- Cu3Mg3P4 in P-43m, no. 215: PBEsol volume 17.5 Å3/atom
- TiSbI in P3m1, no. 156, external pressure of 1 GPa: r²SCAN+rVV10+SOC volume 27.6 Å3/atom
- Ga2Al3As5 in C2: GFN1-xTB (tight binding) volume 22.6 Å3/atom
- quartz (silicon dioxide) in P3_221, no. 154, under uniaxial strain of +1% in the [0001] direction: PET-MAD-S 1.6 (machine-learned potential) volume 12.7 Å3/atom; vs experiment: unstrained SiO2 (P3221): volume 12.58 Å³/atom (298 K, diffraction)